Calculated properties

MgZn3O4 in P3m1 (+1.6% biaxial strain in the (0001) plane) was studied in GW (G₀W₀@PBEsol), where its theoretical direct band gap equals 2.528 eV. As measured, Mg0.25Zn0.75O (alloy, wurtzite, P63mc) has a band gap of 3.8 eV (film, 300 K, optical absorption).

K2TaNbO6 in P4/mmm, #123 (+2.4% uniaxial strain along [001]) was studied in HSE06, where its theoretical energy gap equals 2.72 eV. In experiments on unstrained KTa0.5Nb0.5O3 (alloy), the band gap is 3.6 eV.

ZrTa7Si8 in Pmmm was studied in revTPSS, where its density of electronic states g(E) within roughly 0.4 eV on either side of the Fermi level equals 0.397 states/eV per atom.

Within PW91, ScInAl4N6 in Cm, #8 (+1.5% biaxial strain in the (010) plane, other dimensions held) is found to have a theoretical energy gap of 2.78 eV.

Within r²SCAN, ordered Sc0.5In0.5N in R-3m, #166 is found to have a volume of 12.0 Å3/atom.

HfZrGe2O8 in I-4 was studied in PBE (remark: doubtful), where its direction-averaged hole mass mh (harmonic mean) equals 1.481 m0.

Li2PtGa in F-43m, #216 (+1.5% biaxial strain in the (110) plane) was studied in PBEsol, where its density of electronic states g(E) within roughly 0.2 eV on either side of the Fermi level equals 0.342 states/eV per atom, its avg. Fermi velocity vF equals 8.573 10⁵ m/s, its strain energy equals 2.955 meV per atom and its average in-plane stress (σxx + σyy)/2 (tensile > 0) equals 2.360 GPa.

ordered Mg0.5Cd0.5Ag in Fm-3m, #225 was studied in PBEsol, where its bulk modulus B equals 86 GPa.

Cs2LiPb3I9 in P-3m1, #164 was studied in PBE, where its volume equals 51.8 Å3/atom.

ordered AlSe0.25S0.75 in P3m1, #156 was studied in PBE+D3(BJ), where its lattice constant a equals 3.592 Å, its c lattice constant equals 15.92 Å, its theoretical density equals 2.643 g cm⁻³ and its mean nearest-neighbour distance equals 2.346 Å.

RuFe in R-3m was studied in PBEsol (remark: not the ground state), where its volume equals 12.0 Å3/atom.

Within PBEsol, Hg6SSe4Te in P3m1, #156 is found to have a volume of 29.3 Å3/atom.

Within HSE06@PBE, MgHg3Zn2S6 in P3m1, #156 (-0.75% uniaxial strain along [0001]) is found to have a theoretical direct band gap of 1.249 eV.

Within CHGNet 0.3.0 (machine-learned potential), MgCdZnO3 in P3m1, #156 (-0.75% uniaxial strain along [1-100]) is found to have a volume of 11.1 Å3/atom.

corundum-type Ti2O3 in R-3c was studied in PBE (remark: doubtful), where its density of electronic states g(E) within roughly 0.2 eV on either side of the Fermi level equals 0.400 states/eV per atom.

KNiPS4 in P4_2/mnm, #136 (+1% biaxial strain in the (001) plane) was studied in r²SCAN (remark: doubtful), where its direction-averaged hole mass mh (harmonic mean) equals 4.357 m0.

Within WC, Co3Ru2Si10 in I4/mmm, #139 is found to have a formation enthalpy of -0.42 eV/atom.

LuAgV4O12 in P-1 was studied in PBE0, where its theoretical energy gap equals 3.44 eV.

Within PBE, Cs2MoTlF6 in Fm-3m, #225 is found to have a theoretical density of 5.168 g cm⁻³, a mean nearest-neighbour distance of 2.401 Å, a lattice constant a of 9.562 Å and a ⟨d⟩ from the Tl site to its 6 NNs of 2.707 Å. Experimentally, it has a density of 5.32 g/cm³ (elpasolite, powder) and a = 9.39 Å (powder, X-ray diffraction).

SnMoS4 in P2/m, #10 (on the lattice of SnMoSe4) was studied in rev-vdW-DF2, where its theoretical energy gap equals 0.00 eV.

Within LDA, Ta2NbC3 in Pmc2_1, #26 is found to have a density of electronic states g(E) within roughly 0.4 eV on either side of the Fermi level of 0.452 states/eV per atom.

Sn2HfGeSi2N8 in Cm, #8 was studied in SevenNet-0+D3(BJ) (machine-learned potential), where its volume equals 11.1 Å3/atom.

ordered PtGe0.5Si0.5 in P4/mmm, #123 (at 4 GPa) was studied in PW91, where its density of electronic states g(E) within roughly 0.2 eV on either side of the Fermi level equals 0.500 states/eV per atom and its avg. Fermi velocity vF equals 6.464 10⁵ m/s.

ordered AlSe0.5S0.5 in R3m, #160 was studied in r²SCAN+D3(BJ), where its volume equals 23.2 Å3/atom.